Computed values

When Ti3C2N [#71] is calculated with linear response in r2SCAN, the λ_ep (r2SCAN) is 0.38.
We ran AFQMC on cohesion (against r2SCAN+rVV10) on LiAlSnS4 [I-4] and found that its cohesive energy correction ΔE_coh from AFQMC is -0.02 eV/atom.
We ran DFT-r2SCAN on the monoclinic magnesium tungstate (010) surface and found that its surface energy σ is 0.66 J m⁻².
When TiNb12Al3 [#47] is calculated with DFT-r2SCAN, the E_f is -0.19 eV/atom.
When Rb2Pb2S3 [I213] is calculated with r2SCAN+rVV10, the ρ is 4.58 g cm⁻³, the E_compound − E_competing phases is 40 meV per atom and the crystal binding energy relative to isolated atoms is 3.36 eV/atom.
We ran diffusion Monte Carlo on cohesion (with LDA's fixed nodes) on BeTe [F-43m] and found that its DMC cohesive energy is 3.40 eV/atom. Measurements on it find a cohesive energy of 661 kJ/mol, or 3.43 eV per atom (heats of formation).
When La5Sb4S [R-3m] is calculated with DFT-r2SCAN, the magnetic moment is 0.00 μ_B/atom.
We ran DFT-HSE06 on Sr3SnI2 [#71] and found that its computed direct band gap is 0.64 eV and its computed fundamental gap including spin–orbit effects is 0.47 eV.
We ran DFT-r2SCAN on Ba3Ga4O9 [#2] and found that its volume per atom is 16.8 Å3/atom.
When YMn6Ge6 [#191] is calculated with DFT-r2SCAN, the largest local moment is 2.46 μB, the magnetization is 0.00 T, the magnitude of the spin polarisation P at the Fermi energy is 0.00 % and the lowest energy among non-FM spin configurations, referenced to FM is -18 meV per magnetic atom. Measurements on it find an ordered moment of 1.98 μB (for Mn, 2 K, neutron diffraction).
When MoTeSe [#164] is calculated with HSE06, with r2SCAN's spin-orbit correction, the computed band-gap energy (E_g) in the PV cell is 0.93 eV.
We ran DFT-r2SCAN on MnPd15Sn4 [#123] and found that its shear modulus is 54 GPa and its Young's modulus is 147 GPa.
We ran DFT-r2SCAN on zinc selenate [#82] and found that its shear modulus is 7.7 GPa and its Young's modulus is 20 GPa.
We ran DFT-PBEsol on Lu6Ni2Sn [#71] and found that its shear modulus is 33 GPa and its Young's modulus is 87 GPa.
When lithium ruthenate [#12] is calculated with DFT-r2SCAN (remark: the magnetic order is undecided), the magnetic moment is 0.00 μ_B/atom.
When Al3CrO6 [R3] is calculated with DFT-r2SCAN, the ρ is 4.32 g cm⁻³, the E_compound − E_competing phases is 21 meV per atom and the crystal binding energy relative to isolated atoms is 6.20 eV/atom.